Simulation summary

Crystal & Space group & Case & Functional & Result & experiment \\
\hline
B$_2$LaO$_6$Sc & R$\bar{3}$, #148 & - & SCAN & atomic volume 11.7 Å^3/atom & - \\
Ge$_3$Si$_5$ & Cm, #8 & +3% biaxial strain parallel to (100), zero out-of-plane strain & PET-OMat-S (machine-learned potential) & total energy per atom referenced to zero strain 21.02 meV atom⁻¹; ⟨σ$_∥$⟩ (tension positive) 4.669 GPa & - \\
Ag$_2$CuSn & P2$_1$/m, #11 & biaxial ε$_∥$ = +1%, (001) plane & revPBE & density of states within about 0.2 eV of the Fermi energy 0.250 states/eV per atom & - \\
Zn$_{9}$Co$_{2}$K & #191 & - & AM05 & atomic volume 16.3 Å^3/atom & - \\
VNbO4 & Cmmm & - & GGA-PBEsol & mass density 5.341 g/cc; average nearest-neighbor distance 1.971 angstrom; lattice parameter a 6.568 angstrom; cell length b 6.660 angstrom; lattice parameter c 2.954 angstrom; mean bond length between the V site and its 6 nearest neighbours 1.966 angstrom & - \\
CdHgAsBr & R3m & - & PET-OMat-S+D3(BJ) (machine-learned potential) & c$_{11}$ 49.32 GPa; c$_{12}$ 41.96 GPa; c$_{13}$ 16.64 GPa; c$_{33}$ 49.38 GPa; c$_{44}$ 1.40 GPa & - \\
WMoS4 & P-6m2 & at 1 GPa & DFT-LDA & calculated smallest direct gap 1.576 eV & Mo0.5W0.5S2 (alloy, 2H, P63/mmc) at ambient pressure: smallest direct gap 1.94 eV (80 K, reflectance spectroscopy) \\
As$_2$Ta & C2/m, #12 & biaxial ε$_∥$ = -0.8%, (010) plane & GGA-PBEsol & atomic volume 17.5 Å^3/atom & - \\